{"compound": "Y₇ScO₁₂", "space_group": "No. 148", "method": "r²SCAN", "cell volume per atom [Å³ per atom]": 14.5}
{"compound": "AuCu3-type UIn₃", "system": "no spin", "method": "r²SCAN", "cell volume per atom [Å³ per atom]": 24.0, "measured": "UIn3 (Pm-3m): volume = 24.35 Å³/atom (diffraction)"}
{"compound": "cesium nickel fluoride", "space_group": "No. 166", "method": "r²SCAN", "cell volume per atom [Å³ per atom]": 16.1, "measured": "CsNiF3 (P63/mmc): volume = 17.60 Å³/atom (diffraction)"}
{"compound": "Lu₁₃Pd₆", "space_group": "No. 204", "method": "r²SCAN", "cell volume per atom [Å³ per atom]": 24.9}
{"compound": "Li₂OsO₄", "space_group": "No. 109", "method": "r²SCAN", "cell volume per atom [Å³ per atom]": 9.3}
{"compound": "Rb₃TiCl₄F₂", "space_group": "No. 139", "method": "r2SCAN+rVV10", "cell volume per atom [Å³ per atom]": 27.3}
{"compound": "Ag2BaGeS4", "space_group": "I-42m", "method": "PBE", "cell volume per atom [Å³ per atom]": 24.2, "measured": "volume = 23.36 Å³/atom (diffraction)"}
{"compound": "CoVO₃", "space_group": "No. 62", "method": "r2SCAN+U", "cell volume per atom [Å³ per atom]": 10.3}
{"compound": "AuCdSn₃", "space_group": "No. 166", "method": "PBEsol", "cell volume per atom [Å³ per atom]": 28.7}
{"compound": "Sr₂Cr(BO₃)₂", "space_group": "No. 12", "method": "r2SCAN+rVV10", "cell volume per atom [Å³ per atom]": 12.8}
{"compound": "FeOCl·2H2O", "space_group": "P2/c", "method": "r2SCAN+rVV10", "cell volume per atom [Å³ per atom]": 10.2}
{"compound": "LiLaMnTe₃", "space_group": "No. 63", "method": "r²SCAN", "cell volume per atom [Å³ per atom]": 27.3}
{"compound": "Li₂PdCuH₆", "space_group": "No. 225", "method": "r²SCAN", "cell volume per atom [Å³ per atom]": 8.0}
{"compound": "Th₂PaTc₂", "space_group": "No. 148", "method": "r²SCAN", "cell volume per atom [Å³ per atom]": 23.8}
{"compound": "LiLaS₂", "space_group": "No. 156", "method": "r2SCAN+rVV10", "cell volume per atom [Å³ per atom]": 25.2}
{"compound": "Th₂USb₂As₃", "space_group": "No. 129", "method": "r²SCAN", "cell volume per atom [Å³ per atom]": 26.7}
{"compound": "SrCuFeF₇", "space_group": "No. 15", "method": "r²SCAN", "cell volume per atom [Å³ per atom]": 14.3}
{"compound": "C15 TaV₂", "method": "r²SCAN", "cell volume per atom [Å³ per atom]": 14.9, "measured": "volume = 15.29 Å³/atom (diffraction)"}
{"compound": "SmThAs₂S₂", "space_group": "No. 99", "method": "PBE", "cell volume per atom [Å³ per atom]": 22.3}
{"compound": "Ac₃Cu₃Sb₄", "space_group": "No. 220", "method": "r²SCAN", "cell volume per atom [Å³ per atom]": 26.2}
{"compound": "La₂O₂(OH)F", "space_group": "No. 1", "method": "r2SCAN+rVV10", "cell volume per atom [Å³ per atom]": 14.8}
{"compound": "Er₂Ni₂In", "space_group": "No. 127", "method": "r²SCAN", "cell volume per atom [Å³ per atom]": 19.1}
{"compound": "PbMgF₆", "space_group": "No. 146", "method": "r2SCAN+rVV10", "cell volume per atom [Å³ per atom]": 14.5, "measured": "PbMgF6 (R-3): volume = 13.88 Å³/atom (diffraction)"}
{"compound": "Sc3Zr(BO3)4", "space_group": "R32", "method": "PBE", "cell volume per atom [Å³ per atom]": 10.6}
{"compound": "TlMnO3", "space_group": "Pnma", "method": "r²SCAN", "cell volume per atom [Å³ per atom]": 11.3}
{"compound": "AcPt₂Ge₂", "space_group": "No. 139", "method": "r²SCAN", "cell volume per atom [Å³ per atom]": 20.7}
{"compound": "Na5Fe3O8", "space_group": "P43212", "method": "r2SCAN+U", "cell volume per atom [Å³ per atom]": 10.8}
{"compound": "Se6Br3Cl", "space_group": "P1", "method": "r2SCAN+D4", "cell volume per atom [Å³ per atom]": 29.4}
{"compound": "iridium trioxide", "space_group": "No. 167", "method": "r²SCAN", "cell volume per atom [Å³ per atom]": 10.6}
{"compound": "Na5Pu3O12", "space_group": "R3", "method": "r²SCAN", "cell volume per atom [Å³ per atom]": 13.8}
{"compound": "CsPb", "space_group": "P42/nmc", "method": "r²SCAN", "cell volume per atom [Å³ per atom]": 51.3}
{"compound": "Ba₂LaBiO₆", "space_group": "No. 148", "method": "r²SCAN", "cell volume per atom [Å³ per atom]": 17.1}